Calculated properties

formula, space group, system, experiment, theory, remark, ionization potential [eV]
beta-Sn3N4(0001) surface, "P6_3/m, no. 176", 8.6 Å film, Sn3N4 (Fd-3m): ionisation energy 5.9 eV (film), DFT (r2SCAN), -, 5.95
rhombohedral InGaSbAs(11-20) surface, "R3m, no. 160", 10.8 Å film, -, DFT (LDA), -, 4.87
rhombohedral CdHgAsI(11-20) surface, "R3m, no. 160", 9.2 Å film, -, DFT-PBE, -, 5.29
Sn2Ge2Se3Te, Pm, "sheet, 1 layer", -, optB88-vdW, doubtful, 4.31
In3GaSe4, -, freestanding sheet, -, PBE+D3(BJ), doubtful, 5.95
h-MgO(10-10) surface, -, 15.1 Å film, MgO (Fm-3m): ionisation energy 6.7 eV (MIES), HSE06@PBE, -, 6.53
orthorhombic MgZnO2(100) surface, "Pmn2_1, no. 31", 9.9 Å film, -, PBE0@PBE, -, 7.64
rock-salt ZnO(001) surface, -, 6.4 Å film, "ZnO (P63mc): ionisation energy 7.3 eV (n-type, depends on adsorbed gases)", HSEsol, -, 6.17
ScGaN2, P3m1, "(11-20) surface, 8.4 Å film", -, PW91, -, 4.43
In2Ga2Te3Se, -, freestanding sheet, -, DFT-PBE, doubtful, 5.29
rock-salt CsCl, Fm-3m, "(001) surface, 13.8 Å film", CsCl (Pm-3m): ionisation energy 7.71 eV (photoelectric threshold), DFT-PBEsol, -, 5.82
GeSi2, P3m1, "(11-20) surface, 5.9 Å film, hydrogen-capped", -, DFT-PBE, -, 4.76